First-principles data

vdW-DF-cx run on TiWSe4 (#10) finished: mean density of states in a window of roughly ±0.2 eV centred on E_F = 0.583 states/eV per atom
PET-OMat-S (machine-learned potential) run on Al2Ga2N3As (#156) finished: V/N = 14 Å^3/atom
DFT-PBEsol run on Ir3Si (#140) (remark: doubtful: the average over energy may be far from the value at the Fermi level itself, and can even change the other way) finished: mean density of states in a window of roughly ±0.2 eV centred on E_F = 0.553 states/eV per atom
DFT (LDA) run on ScCoTiSi2 (#12) finished: mean density of states in a window of roughly ±0.2 eV centred on E_F = 0.628 states/eV per atom
PET-OMAD-S (machine-learned potential) run on Cu7Cd (Fm-3m), on the lattice of Cu7In finished: polycrystalline shear modulus in the Voigt-Reuss-Hill approximation = 45.29 GPa, Young's modulus (Voigt–Reuss–Hill average) = 121.7 GPa, C11 = 159.8 GPa, C12 = 114.1 GPa, C44 = 71.37 GPa, isotropic Poisson ratio (VRH) = 0.343
DFT-HSE06 run on 4H-ZnS (P63mc), -0.5% biaxial strain in the (11-20) plane finished: V/N = 20 Å^3/atom; vs observed: unstrained ZnS (4-layer polytype, P63mc): volume = 19.81 Å³/atom (diffraction)
BEEF-vdW run on FeTi2Si2 (#127), (100) in-plane biaxial strain of +1% finished: mean density of states in a window of roughly ±0.2 eV centred on E_F = 0.574 states/eV per atom, spin polarization around the Fermi energy = -6.09 %, largest local spin magnetic moment μ_spin = 1.032 μB
TM run on In (I4/mmm), +2% uniaxial strain along [001] (remark: doubtful: the k-mesh, or the interpolation on it, may be too coarse) finished: strain energy E_s = 2.069 meV per atom, uniaxial stress σ (positive in tension) = 1.262 GPa